Simulation summary

Task: estimate the LDA+U result for cubic zinc chromite in Fd-3m, No. 227 (biaxial ε∥ = +2.4%, (001) plane) (remark: not the ground state; doubtful: it includes the strain energy of another functional's geometry).
Answer: E(ε) − E(0) 11.41 meV/atom

Task: estimate the r2SCAN result for trigonal Te in P3121 (remark: doubtful: it relaxed to a cell whose proportions differ from the given one's by over 8%).
Answer: atomic volume 36.1 Å³/atom
In the lab, it shows a volume of 33.77 Å³/atom (diffraction).

Q: What does r2SCAN give for rhombohedral IrCo₃GeSi₃ in R3, No. 146 (external pressure of 10 GPa) (remark: without LO-TO splitting)?
A: The maximum zone-center phonon frequency (no LO-TO splitting) is 439 cm⁻¹.

Q: What does PBE give for tetragonal strontium hafnium titanium oxide Sr₃HfTi₂O₉ in P4/mmm, No. 123?
A: The atomic volume is 13.0 Å³/atom.